DFT results

Crystal & Space group & System & experiment & Functional & Calculated band gap [eV] \\
\hline
rhombohedral Na4Sn2Ge3O12 & R-3c, No. 167 & - & - & HSE06 & 4.3 \\
BaGa4O7 & P63/m & - & - & DD-r2SCANH with spin-orbit coupling & 6.3 \\
orthorhombic InGaAs2 & Pmc2_1, No. 26 & - & Ga0.5In0.5As (alloy, F-43m): band gap = 0.75 eV & HSE06 & 0.8 \\
orthorhombic aluminum monophosphide & Pbam, No. 55 & - & AlP (F-43m): band gap = 2.45 eV (300 K, indirect absorption edge) & an optimally tuned hybrid & 2.0 \\
trigonal Hf8Ti24CuC20S16 & P-3m1, No. 164 & - & - & r²SCAN & 0.0 \\
monoclinic Li2NbPN4 & Pc, No. 7 & - & - & HSE06 & 3.5 \\
monoclinic Mg14Cd6Zn14SnSe35 & Cm, No. 8 & - & - & HSEsol & 1.4 \\
tetragonal In9AlSb2As8 & P-4, No. 81 & - & - & HSE06 & 0.6 \\
tetragonal RbNaSr2Ru6As6 & P4mm, No. 99 & - & - & r2SCAN+rVV10 & 0.0 \\
hexagonal RbAl6Si2F27 & P-6m2, No. 187 & - & - & r²SCAN & 8.1 \\
Sc3Cu2Ga & Fd-3m & - & - & r²SCAN & 0.0 \\
trigonal Mg3Be2Mo2N6 & P-3m1, No. 164 & start: r²SCAN & - & GW (G0W0@r2SCAN) & 1.4 \\
orthorhombic CdS2 & Pbca, No. 61 & - & - & HSE06 & 2.0 \\
orthorhombic Lu2Mg3O6 & Cmc2_1, No. 36 & - & - & HSE06 & 5.7 \\
monoclinic Ca5La2Ti8O24 & Pm, No. 6 & - & - & PBE0 & 4.6 \\
rhombohedral Mg4TeSe3 & R-3m, No. 166 & start: r²SCAN & - & GW (G0W0@r2SCAN) & 1.8 \\